First-principles data

compound; symmetry; system; theory; remark; result; observed
L10 NiFe; P4/mmm; (110) surface, 10.5 Å film; DFT-PBE; -; "density of states within about 0.2 eV of the Fermi level 0.797 states/eV per atom; largest spin moment on one atom 3.042 μB"; -
ordered Hf₀.₅Zr₀.₅O₂; Pmmn; (010) facet, thickness t = 7.1 Å; DFT (LDA); -; "mean distance to the nearest neighbour 1.997 Å; distance between the film's outermost nuclei 5.630 Å; shortest distance between two atoms 1.966 Å"; -
ordered Mg₀.₂Zn₀.₈S; R3m; (112̄0) facet, thickness t = 5.8 Å; DFT-PBE; -; electron affinity 3.4 eV; -
LiTaO₃; C2/m; -; DFT-PBEsol; doubtful; hole mass (harmonic mean over directions) 1.438 m_e; -
Ge₅Si; P3m1; (112̄0) facet, 4.0 Å slab, dangling bonds saturated with H; DFT-PBEsol; -; ionization energy 4.9 eV; -
chalcopyrite CuGaSe₂; -; (110) facet, thickness t = 7.9 Å; DFT-PBEsol; -; electron affinity 4.1 eV; CuGaSe2 (I-42d): electron affinity 4 eV
rock salt NaCl; Fm3̄m; -; r2SCANh; -; theoretical band gap 6.5 eV; band gap 9.0 eV (approximate, optical absorption)
TiNbCN; I4̄m2; -; DFT-PBEsol; doubtful: it includes the strain energy of another functional's geometry; energy of mixing from TiNbN2 and TiNbC2 in the P4/mmm structure -30.73 meV/atom; -
ordered MoSe₁.₅Te₀.₅; P3m1; -; rev-vdW-DF2; -; "lattice constant a 3.361 Å; lattice constant c 13.29 Å"; -
beta-HgS; -; -; DFT-PBE; -; volume 27 Å³/atom; volume 25.05 Å³/atom (diffraction)
TiSnSi₂O₈; P3m1; -; DFT-r2SCAN; -; energy of formation -2.6 eV/atom; -
Li4MgHg3; Im-3m; -; DFT-r2SCAN; -; "transverse speed of sound in a polycrystal 1.500 km/s; elastic Debye temperature 190.5 K"; -
CsKHI; P4mm; substitutional S impurity at the I site (S_I), site fraction 1/8; optB88-vdW; -; "net spin moment of the cell 1 μB; largest spin moment on one atom 0.258 μB"; -
ZrPt; Cmcm; (001) facet, thickness t = 6.4 Å; CHGNet 0.3.0 (machine-learned potential); -; surface energy 1.1 J/m2; -
GeC₃; P4̄m2; -; DFT-PBE; doubtful: the cell and its end members may not have kept one structure; energy of mixing from C and Ge in the Fd-3m structure 834.3 meV/atom; -
SiGe5N8; I-4; neutral Ge vacancy (site 1 of 2), 28-atom cell; DFT-PBEsol; -; net spin moment of the cell 4 μB; -
ordered W₀.₅Mo₀.₅Te₂; Pmn2₁; -; PBE+D3(BJ); -; "lattice constant a 3.485 Å; lattice constant b 6.293 Å; lattice constant c 13.40 Å; density 8.933 g/cm³; mean distance to the nearest neighbour 2.738 Å; mean spacing of the layers 6.698 Å"; -
BaNiF₄; Cmc2₁; -; DFT-PBE; -; energy of formation -3.0 eV/atom; -
SnGe₇Si₄; P3m1; neutral antisite Si on the Ge sublattice (Si_Ge) (site 4 of 7), 48-site supercell; DFT-PBE; -; theoretical gap between filled and empty levels 0.000 eV; -
LiAg2; -; (001) film, about 14 Å thick ({0001} on the underlying hexagonal axes), with Cu for the outermost Ag; DFT-PBEsol; -; density of states within about 0.2 eV of the Fermi level 0.297 states/eV per atom; -
ordered Zr₀.₅Ti₀.₅Si₂; F222; substitutional As impurity at the Si site (As_Si) (next to 9 Si, 2 Ti and 3 Zr), x_As = 25%; DFT (LDA); -; density of states within about 0.4 eV of the Fermi level 0.334 states/eV per atom; -
ZrSn₃C₄; P4̄3m; -; PET-OMAD-S (machine-learned potential); -; bulk modulus 131 GPa; -
Mg₂ZnO₃; Immm; (001) facet, thickness t = 9.0 Å; DFT-PBEsol; -; surface energy 2.2 J/m2; -
WMo₃SeTe₇; P3m1; substitutional Cr impurity at the Mo site (Cr_Mo) (site 3 of 3), site fraction 1/12; r2SCAN+rVV10; -; "lattice constant a 3.505 Å; mean distance from the doped site to its 6 nearest neighbours 2.641 Å; change in volume per atom -0.275 %"; -
Zr₅CN₄; C2/m; (100) facet, thickness t = 9.3 Å; DFT-PBEsol; -; surface energy 2.9 J/m2; -
3C-SiC; F4̄3m; neutral Si-site vacancy (V_Si), 54-site supercell; DFT (LDA); -; "mean outward shift of the defect site's first shell of neighbours 0.174 Å; largest shift of a host atom 0.174 Å"; -
In2SeS; R3m; sheet, 3 layers; rVV10; doubtful; ionization energy 6.1 eV; -
Mg3ZnSeS3; Cm; -; DFT-r2SCAN; -; "density 2.871 g/cm³; mean distance to the nearest neighbour 2.407 Å; lattice constant a 14.68 Å; lattice constant b 4.022 Å; lattice constant c 6.954 Å; β of the conventional cell 118.0 °"; -
3R-WS₂; R3m; two-dimensional crystal, 4 ML; r2SCAN+rVV10; doubtful; ionization energy 5.1 eV; WS2 (R3m): ionisation energy 5.74 eV (film, 1 layer)
Hf3ZrSe8; P-3m1; -; PBE+D3(BJ); -; "elastic constant C44 14.56 GPa; energy of mixing from HfSe2 and ZrSe2 in the P-3m1 structure 0.602 meV/atom; Poisson's ratio (Hill average) 0.205"; -
hexagonal La2O3; P-3m1; (0001) surface, 12.1 Å film; PBE+D3; -; theoretical band gap 4.1 eV; bulk La2O3 (P-3m1): band gap 6.0 eV
Co₂NiSi₆; I4/mmm; (101) facet, thickness t = 3.7 Å; DFT-PBE; -; "mean distance to the nearest neighbour 2.304 Å; distance between the film's outermost nuclei 2.871 Å; shortest distance between two atoms 2.284 Å"; -